{"formula": "hexagonal SrIn2As2", "sg": "P63/mmc, #194", "xc": "r2SCAN+rVV10", "formation energy [eV/atom]": -0.80}
{"formula": "YCdO2Cl", "sg": "P3m1", "xc": "r2SCAN+U", "formation energy [eV/atom]": -2.56}
{"formula": "K2RuO4", "sg": "Pnma", "xc": "r2SCAN+rVV10", "formation energy [eV/atom]": -1.49}
{"formula": "tetragonal NaSbBr6", "sg": "P42/m, #84", "xc": "r2SCAN+rVV10", "formation energy [eV/atom]": -0.80}
{"formula": "trigonal Lu2ScAu2", "sg": "P-3m1, #164", "xc": "r2SCAN", "formation energy [eV/atom]": -0.66}
{"formula": "orthorhombic NaV4O10", "sg": "Pna21, #33", "xc": "r2SCAN+U", "formation energy [eV/atom]": -2.34}
{"formula": "hexagonal LiTiCl3", "sg": "P6322, #182", "xc": "r2SCAN+U", "formation energy [eV/atom]": -1.89}
{"formula": "orthorhombic Ag2MoO4", "sg": "Fddd, #70", "xc": "PBE", "formation energy [eV/atom]": -1.19, "measured": "Ag2MoO4 (Fd-3m): formation enthalpy = -840.9 kJ/mol"}